Compound & Space group & Method & Result & observed \\
\hline
CaY$_{2}$HfO$_{6}$ (calcium yttrium hafnium oxide) & R3 & HSE06 & E$_{form}$ -3.56 eV atom⁻¹ & - \\
β-V$_{2}$O(PO$_{4}$) & I4$_{1}$/amd & r2SCAN+U & degree of spin polarisation of a current flowing in the best direction 0.0 %; max. AM spin splitting 0.00 eV; average altermagnetic spin splitting 0.000 eV & - \\
Li5Fe3Si2O10 & P-1 & r2SCAN+U & magnetic moment per atom 0.00 μB/atom & - \\
TiCuAl & Cmcm & PBE & magnetic moment per atom 0.36 μB/atom & - \\
intermetallic GdMgAu$_{2}$ & P6$_{3}$/mmc & PBE & E$_{form}$ -0.77 eV atom⁻¹ & - \\
WMoO$_{6}$ (tungsten molybdenum oxide) & Pmc2$_{1}$ & r2SCAN+rVV10 & K$_{0}$ 70 GPa & - \\
Ba$_{2}$LuPaO$_{6}$ (barium lutetium protactinium oxide) & R-3 & r2SCAN & magnetic moment per atom 0.00 μB/atom & - \\
MnFe2O4 & Ima2 & r2SCAN+U & average volume per atom 11.1 Å³ per atom & MnFe2O4 (Fd-3m): volume 10.96 Å³/atom (diffraction) \\
Be$_{2}$GaPTe$_{2}$ & P6$_{3}$mc & r2SCAN & K$_{0}$ 67 GPa & - \\
Cs$_{2}$FeO$_{3}$ (cesium iron oxide) & Cmcm & r2SCAN+U & average volume per atom 19.3 Å³ per atom & - \\
FeOsO4 & P2/c & r2SCAN+U & magnetic moment per atom 0.00 μB/atom & - \\
Ta$_{2}$SiO$_{7}$ & F222 & PBE & mass per unit volume 5.66 g/cm^3; signed distance to the hull of all other phases (positive above) 62 meV per atom; cohesive energy (E$_{coh}$) 7.03 eV atom⁻¹ & - \\